DFT results

CsKPt2O4 (space group Amm2), (010) surface, 7.6 Å film by HSE06 -> calculated band-gap energy 0.00 eV
2H-chromium disulfide (space group No. 194) by r2SCAN+rVV10 -> unit cell dimension a 3.035 Å, c lattice constant 12.33 Å
Be$_2$HgZnTe$_4$ (space group No. 156) by PET-MAD-S 1.6 (machine-learned potential) -> ΔE$_f$ -0.37 eV per atom
TiSiC2 (space group P-4m2), P substituting for C, 12.5% P by r²SCAN -> unit cell dimension a 3.252 Å, c lattice constant 4.752 Å, ⟨d⟩ from the doped site to its 4 NNs 2.281 Å, atomic volume change ΔΩ/Ω$_0$ 7.030 %
CrMnNi$_4$ (space group No. 38) by PBEsol (remark: doubtful) -> net spin moment 0.27 μB/atom
Sn$_4$S$_5$ (space group No. 87), (001) surface, d$_{slab}$ = 8.3 Å by LDA -> work function Φ 4.83 eV
CuAgAl2STe3 (space group P1) by MACE-MPA-0 (machine-learned potential) -> shear modulus (VRH average) 18.77 GPa, E$_{Hill}$ 49.81 GPa, ω$_{max}$(Γ) of the simulation cell 348.4 cm⁻¹, formation energy referenced to the C2 phases of Cu$_2$Al$_2$STe$_3$ and Ag$_2$Al$_2$STe$_3$ 6.299 meV per atom, ν$_{VRH}$ 0.327, longitudinal sound speed in the polycrystalline material 3.869 km s⁻¹
monoclinic Cu$_2$SiS$_3$ (space group No. 9), Sb substituting for Si (Sb$_{\mathrm{Si}}$), 1 of 6 replaced by TM -> calculated largest energy gap near the Fermi level 1.252 eV, calculated ε(lowest unoccupied) − ε(highest occupied) 0.000 eV [expt.: undoped Cu2SiS3 (Cc): band gap = 2.56 eV (powder)]
SbSeCl (space group No. 166), two-dimensional crystal, 3 ML by r2SCAN+D3(BJ) -> calculated band-gap energy 1.13 eV
Mg8Ga (space group I4/mmm), (001) surface, 4.4 Å film by r²SCAN -> work function Φ 3.52 eV
NbIr$_2$Rh (space group No. 123) by MACE-MPA-0 (machine-learned potential) -> elastic modulus C$_{44}$ 191.9 GPa, ν$_{VRH}$ 0.276
RhBi$_4$ (space group No. 125), (110) surface, d$_{slab}$ = 19.9 Å by r2SCAN+SOC -> work function Φ 3.94 eV
PtV$_2$S$_6$, Sn substituting for vanadium (Sn$_{\mathrm{V}}$) in a sheet, 1 of 6 replaced by HSE06 -> average DOS within approximately ±0.4 eV of the Fermi level 0.149 states/eV per atom
Sr$_2$AuAg$_3$Al$_4$ (space group No. 115), neutral interstitial He atom (He$_{\mathrm{i}}$), 30 atoms per supercell by PBEsol -> average DOS within approximately ±0.4 eV of the Fermi level 0.460 states/eV per atom
Mg$_2$IrZn$_2$ (space group No. 15), (001) surface, d$_{slab}$ = 6.6 Å by r2SCAN+SOC (remark: doubtful) -> average DOS within approximately ±0.2 eV of the Fermi level 0.277 states/eV per atom
Li$_5$CrCl$_8$ (space group No. 65), neutral Cr-on-Li antisite defect (Cr$_{\mathrm{Li}}$) (site 2 of 2), 28 atoms per supercell by MS1 -> net magnetic moment of the simulation cell (spin only) 11 μB, maximum site-projected spin moment 3.726 μB
Fe$_5$Pt$_5$Pd$_2$ (space group No. 12) by SevenNet-0 (machine-learned potential) -> bulk modulus K 148 GPa
Bi$_2$Sb$_4$SeTe$_8$ (space group No. 12) by SevenNet-0+D3(BJ) (machine-learned potential) -> bulk modulus K 43 GPa
TaMo$_3$Ru$_{10}$Co$_2$ (space group No. 139) by r²SCAN -> D$_{calc}$ 12.05 g/cc, average nearest-neighbour interatomic distance 2.644 Å, unit cell dimension a 5.395 Å, c lattice constant 15.12 Å, average distance d$_{avg}$ from Ta to the 12 nearest atoms 2.735 Å, average distance d$_{avg}$ from Mo to the 12 nearest atoms 2.675 Å
V$_2$Ni$_{13}$ (space group No. 2) by PET-OMat-S (machine-learned potential) -> bulk modulus K 201 GPa
FeCo4Ni (space group P3m1), (11-20) surface, 3.7 Å film by HSE12 (remark: doubtful: it includes the strain energy of another functional's geometry) -> surface formation energy 1.25 J m⁻²
BaAg$_2$GaGe, thin (100)-oriented layer, film thickness ~9 Å, plane indexed on the ordered lattice, Zn replacing the outermost Ag atoms by HSE06 (remark: doubtful) -> average DOS within approximately ±0.2 eV of the Fermi level 0.450 states/eV per atom
Au$_4$InSb (space group No. 13) by HSE06 -> average DOS within approximately ±0.4 eV of the Fermi level 0.306 states/eV per atom
Ni$_4$BC (space group No. 97) by PET-OMat-S (machine-learned potential) -> atomic volume 8.7 Å³ per atom